Computed values

According to r²SCAN+rVV10, KBa$_2$LaS$_4$ (P2/m) has a formation energy of -2.26 eV/atom.
At the r2SCAN level, HfNi$_4$Pd (F$\bar{4}$3m) shows an elastic constant (C11) of 333 GPa, an elastic constant (C12) of 148 GPa and an elastic constant (C44) of 106 GPa.
At the r2SCAN level, Rb$_5$(HF$_2$)F$_4$·2H$_2$O (Pccn) shows an electrons per atom (filled shells, Rb 4p) of 6.0, a band centre from the valence band top (filled shells, Rb 4p) of -7.58 eV, an electrons per atom (filled shells, O 2p) of 5.1, a band centre from the valence band top (filled shells, O 2p) of -2.03 eV, an electrons per atom (filled shells, H 1s) of 0.3 and a band centre from the valence band top (filled shells, H 1s) of -5.52 eV.
According to r2SCAN, Ba$_2$PdPt$_4$Sb$_3$ (P$\bar{4}$m2) has a resistivity times mean free path along worst axis of 28.9 ×10⁻¹⁶ Ω m².
According to HSE06, Hf2Te3 (C2/m) has a computed band gap of 0.00 eV.
According to r²SCAN+rVV10, K$_2$Au$_2$ThSe$_4$ (C2/m) has a formation energy of -1.20 eV/atom.
At the HSE06 level, Sr$_2$ZrF$_8$ (I$\bar{4}$2m) shows a computed band gap of 8.81 eV.
According to r²SCAN+rVV10, Ba$_5$Al$_4$Bi$_5$ (P4nc) has a plasma frequency of 1.08 eV, a rms Fermi velocity of 1.61 ×10⁵ m/s, a resistivity times mean free path of 71.1 ×10⁻¹⁶ Ω m², a lowest plasma frequency of 1.03 eV, a highest plasma frequency of 1.11 eV and a resistivity times mean free path along best axis of 68.8 ×10⁻¹⁶ Ω m².
At the r2SCAN level, Sc$_5$Bi$_3$ (Pnma) shows a nearest neighbours (Sc–Bi) of 2.93 Å.
According to r2SCAN, BaAg$_6$Ge$_2$ (P4/mmm) has a computed band gap of 0.00 eV.
According to HSE06, CaBi$_2$Cu$_2$O$_4$Te$_2$ (I4/mmm) has a computed band gap of 0.00 eV.
At the r2SCAN level, EuNi$_2$P$_2$ (I4/mmm) shows a plasma frequency of 3.47 eV, a rms Fermi velocity of 3.33 ×10⁵ m/s, a resistivity times mean free path of 14.2 ×10⁻¹⁶ Ω m², a lowest plasma frequency of 3.11 eV, a highest plasma frequency of 3.64 eV and a resistivity times mean free path along best axis of 13.3 ×10⁻¹⁶ Ω m². In experiments on it, the plasma energy is 3.9 eV (single crystal, infrared reflectivity).
At the r2SCAN level, Ba$_4$CuNb$_3$O$_{12}$ (Im$\bar{3}$m) shows an electrons per atom (filled shells, O 2p) of 5.0 and a band centre from the valence band top (filled shells, O 2p) of -5.01 eV.
At the r2SCAN level, Zr$_2$Pt$_2$In (P4/mbm) shows an absorption of a small sphere in water (400 to 700 nm) of 14 μm²/μm³ and an absorption of a small sphere in water (700 to 1350 nm) of 4.5 μm²/μm³.
According to r²SCAN+rVV10, Fr$_2$CuAmBr$_6$ (Fm$\bar{3}$m) has a site moments (Cu) of -0.20 μB, a site moments (Am) of 6.07 μB and a site moments (Br) of -0.03 μB.
At the r²SCAN+rVV10 shifted to the HSE06 gap level, SnCl$_4$ (P2$_1$/c) shows a refractive index at long wavelengths of 1.75, an electronic permittivity of 3.07, a refractive index at 589 nm of 1.79, a birefringence at long wavelengths of 0.006, a birefringence at 589 nm of 0.007 and a Abbe number of 32.
According to r2SCAN, KCu$_2$VSe$_4$ (Ama2) has a volume of 24.8 Å³/atom. When it is measured, the volume is 24.37 Å³/atom (293 K, diffraction).
According to r2SCAN, 6H-perovskite Ba$_3$MgRu$_2$O$_9$ has a mean electron effective mass of 3.40 m_e.
According to r2SCAN, MgGaGe (R$\bar{3}$m) has a plasma frequency of 4.83 eV, a rms Fermi velocity of 8.79 ×10⁵ m/s, a resistivity times mean free path of 19.8 ×10⁻¹⁶ Ω m², a lowest plasma frequency of 2.98 eV, a highest plasma frequency of 5.52 eV and a resistivity times mean free path along best axis of 16.0 ×10⁻¹⁶ Ω m².
According to r2SCAN, HfTi2Ru3 (P4/mmm) has a permittivity at 633 nm (ε1) of 21 and a permittivity at 633 nm (ε2) of 34.
At the r2SCAN level, ScAl$_2$Ge (I4/mmm) shows a unscreened plasma energy of free electrons of 5.70 eV, a least unscreened plasma energy over polarisations of 5.48 eV, a lowest plasmon of 16.10 eV, a sunlight absorbed by an opaque piece of 36 %, a daylight through a 10 nm film of 12 % and a width of hyperbolic range of 0.00 eV.
According to r2SCAN, Tm$_2$Au$_2$Sn (P4$_2$/mnm) has a shear modulus of 42.3 GPa, a Young's modulus of 110 GPa, a Poisson ratio of 0.31, a density of 12.7 g/cm³, a hydrostatic bulk modulus of 94.7 GPa and a universal anisotropy index of 0.32.
At the r²SCAN+rVV10 level, C32H24N2O2 (P-1) shows a formation energy of -0.04 eV/atom.
According to r²SCAN+U shifted to the HSE06 gap, Rb2KUBr6 (C2/m) has a refractive index at long wavelengths of 1.69, an electronic permittivity of 2.86, a refractive index at 589 nm of 1.73, a birefringence at long wavelengths of 0.013, a birefringence at 589 nm of 0.019 and a Abbe number of 18.
At the r2SCAN level, Ag$_6$Al (I4/mmm) shows a wavelength (dip in reflectance) of 610 nm and a reflectance (dip in reflectance) of 68 %.
At the HSE06 level, SrCrN$_2$ (P2$_1$/c) shows a computed least direct gap of 1.25 eV.
According to r²SCAN+U+rVV10, NaAg$_2$CuCl$_5$ (Cmc2$_1$) has a spin polarisation of current of -97 %.
According to HSE06, MgRuCl$_6$ (P$\bar{3}$1m) has a computed least direct gap of 1.88 eV.
According to r²SCAN+rVV10, Rb$_3$Sc$_2$Cl$_9$ (R$\bar{3}$c) has an electron density of states mass of 14 m_e, an effective density of conduction states at 300 K of 1.4e+21 per cm³, a distance to the next conduction band of 0.00 eV, a hole mass of 2.0 m_e, a hole density of states mass of 1.8 m_e and an effective density of valence states at 300 K of 6.1e+19 per cm³.
According to r2SCAN, BaRh2Ge2 (I4/mmm) has a shear modulus of 43.3 GPa, a Young's modulus of 108 GPa, a Poisson ratio of 0.25, a density of 7.58 g/cm³, a hydrostatic bulk modulus of 63.1 GPa and a universal anisotropy index of 1.1.
At the r2SCAN level, Ba$_2$Ag$_2$In (P4/mbm) shows a mean Bader basin volume (Ba) of 29.5 Å³, a mean Bader basin volume (Ag) of 31.5 Å³ and a mean Bader basin volume (In) of 41.3 Å³.
At the r2SCAN level, Gd3Cu2Ge4 (C2/m) shows a field gradient Vzz (Cu) of 3.08 ×10²¹ V/m², a field gradient's asymmetry (Cu) of 0.57, a quadrupole coupling size (Cu) of 16.4 MHz and a highest NQR line (Cu) of 8.62 MHz.